DFT results

* zero-dimensional perovskite Cs4PbBr6 (space group R-3c): PBE0 (remark: without LO-TO splitting) top zone-centre optical mode 120 1/cm; vs expt.: Cs4PbBr6 (R-3c): highest zone-centre phonon = 126 cm⁻¹ (film, Raman spectroscopy)
* HgCl (space group I4/mmm): PBE+D3 (remark: without LO-TO splitting) top zone-centre optical mode 262 1/cm; vs expt.: highest zone-centre phonon = 270 cm⁻¹ (A1g symmetric Hg-Cl stretch, Raman)
* orthorhombic MoO3: PBE+D3 (remark: D3 may have made this false; without LO-TO splitting) top zone-centre optical mode 1030 1/cm; vs expt.: highest zone-centre phonon = 994 cm⁻¹ (orthorhombic alpha, powder, micro-Raman)
* hcp Zn (space group P6_3/mmc): HSE06+D3 (remark: without LO-TO splitting) top zone-centre optical mode 161 1/cm; vs expt.: highest zone-centre phonon = 4.57 THz, or 152 cm⁻¹ (hcp, 80 K, Γ3+ mode)
* Ti3AlC2 (space group P63/mmc): r2SCAN (remark: without LO-TO splitting) top zone-centre optical mode 673 1/cm; vs expt.: highest zone-centre phonon = 658 cm⁻¹ (Raman scattering)
* geikielite (TiMgO3) (space group R-3): vdW-DF3-opt2 (remark: without LO-TO splitting) top zone-centre optical mode 700 1/cm; vs expt.: highest zone-centre phonon = 714 cm⁻¹ (powder, 293 K, Raman spectroscopy)
* InTi2C MAX phase: PBE0 (remark: without LO-TO splitting) top zone-centre optical mode 656 1/cm
* perovskite KCoF3 (space group Pm-3m): BEEF-vdW (remark: without LO-TO splitting) top zone-centre optical mode 355 1/cm; vs expt.: highest zone-centre phonon = 423 cm⁻¹ (at room temperature, by infrared reflectivity, on a single crystal)